Simulation summary

dolomite CaMgC2O6, at 9 GPa; PBE; me* 2.07 m_0
TiP-type ZrAs (space group P63/mmc); WC; atomic volume 20 Å^3/atom; vs expt.: volume = 20.16 Å³/atom (diffraction)
ruarsite (RuAsS) (space group P21/c); PBEsol; B0 173 GPa
Y2C (space group R-3m), -3% uniaxial strain along [0001]; PBEsol (remark: without LO-TO splitting); maximum zone-center phonon frequency (no LO-TO splitting) 391 cm⁻¹